{"compound": "antifluorite Li2Te", "space_group": "Fm-3m", "method": "HSE06", "computed direct band gap [eV]": 3.99}
{"compound": "monoclinic Hg2ZnTe3", "space_group": "Cc", "method": "HSE06", "computed direct band gap [eV]": 0.66}
{"compound": "palmierite-type Ba3Nb2O8", "method": "HSE06", "computed direct band gap [eV]": 6.22}
{"compound": "BaY2F8", "space_group": "I222", "method": "HSE06", "computed direct band gap [eV]": 8.74}
{"compound": "cubic K3TaTe4", "space_group": "I-43m", "method": "r2SCAN+rVV10", "computed direct band gap [eV]": 1.44, "computed band-gap energy (incl. SOC) [eV]": 1.29}
{"compound": "CdBeSi2N4", "space_group": "I-4", "method": "HSE06", "computed direct band gap [eV]": 4.93}
{"compound": "half-Heusler LiMgSb", "space_group": "F-43m", "method": "HSE06", "computed direct band gap [eV]": 2.51, "computed band-gap energy (incl. SOC) [eV]": 1.44}
{"compound": "anticotunnite Li2O", "method": "HSE06", "computed direct band gap [eV]": 7.49}
{"compound": "monoclinic SrSiN2", "space_group": "P2_1/c", "method": "HSE06", "computed direct band gap [eV]": 4.22, "computed band-gap energy (incl. SOC) [eV]": 4.08, "measured": "band gap 4.2 eV (powder, diffuse reflectance)"}
{"compound": "half-Heusler ThRhSb", "method": "HSE06", "computed direct band gap [eV]": 1.65}
{"compound": "Ba2CoO4", "space_group": "Pnma", "method": "HSE06", "computed direct band gap [eV]": 3.19}
{"compound": "orthorhombic K2WSe4", "space_group": "Pnma", "method": "HSE06", "computed direct band gap [eV]": 1.82}
{"compound": "H-NdBO3", "method": "HSE06", "remark": "4f levels left out", "computed direct band gap [eV]": 6.97}
{"compound": "Bi6Cr2O15", "space_group": "Ccc2", "method": "HSE06", "computed direct band gap [eV]": 3.77, "density ρ [g/cm³]": 7.00, "decomposition energy ΔEd (compound minus competing phases) [meV/atom]": -53}
{"compound": "orthorhombic Ag2PS3", "space_group": "P2_12_12_1", "method": "HSE06", "computed direct band gap [eV]": 2.69, "density ρ [g/cm³]": 4.21, "decomposition energy ΔEd (compound minus competing phases) [meV/atom]": 1}
{"compound": "tetragonal TlInSe2", "space_group": "I4/mcm", "method": "HSE06", "computed direct band gap [eV]": 1.11, "measured": "smallest direct gap 1.36 eV (TlSe type, single crystal, forbidden direct transition fit, optical absorption)"}
{"compound": "tetragonal Ag2BeSiS4", "space_group": "I-4", "method": "HSE06", "computed direct band gap [eV]": 3.52, "computed band-gap energy (incl. SOC) [eV]": 3.37}
{"compound": "monoclinic HoTiO3Cl", "space_group": "C2/m", "method": "HSE06", "remark": "4f levels left out", "computed direct band gap [eV]": 4.81}
{"compound": "LiOH", "space_group": "P4/nmm", "method": "HSE06", "computed direct band gap [eV]": 6.15}
{"compound": "tetragonal SrAgSF", "space_group": "P4/nmm", "method": "HSE06", "computed direct band gap [eV]": 2.32}
{"compound": "triclinic Re2SeS3", "space_group": "P-1", "method": "HSE06", "computed direct band gap [eV]": 1.76}
{"compound": "tetragonal SrCu2GeS4", "space_group": "I-42m", "method": "HSE06", "computed direct band gap [eV]": 1.97}
{"compound": "orthorhombic InAl2N3", "space_group": "Cmc2_1", "method": "HSE06", "computed direct band gap [eV]": 3.51}
{"compound": "rhombohedral InGeTe3", "space_group": "R-3", "method": "HSE06", "computed direct band gap [eV]": 1.28}
{"compound": "Si2Se", "space_group": "Cmcm", "method": "HSE06", "computed direct band gap [eV]": 0.50}
{"compound": "rhombohedral Na2Mg3F8", "space_group": "R-3m", "method": "HSE06", "computed direct band gap [eV]": 9.20}
{"compound": "perovskite KMgH3", "method": "HSE06", "computed direct band gap [eV]": 5.88}
{"compound": "tetragonal BaAgTeF", "space_group": "P4/nmm", "method": "HSE06", "computed direct band gap [eV]": 2.44}
{"compound": "orthorhombic Sc2TeSe2", "space_group": "Immm", "method": "HSE06", "computed direct band gap [eV]": 2.06}
{"compound": "rhombohedral Bi6TeO12", "space_group": "R-3", "method": "HSE06", "computed direct band gap [eV]": 3.73}
{"compound": "orthorhombic BaBr2", "method": "HSE06", "computed direct band gap [eV]": 5.34}
{"compound": "rhombohedral Ca4NH5", "space_group": "R-3m", "method": "HSE06", "computed direct band gap [eV]": 3.07}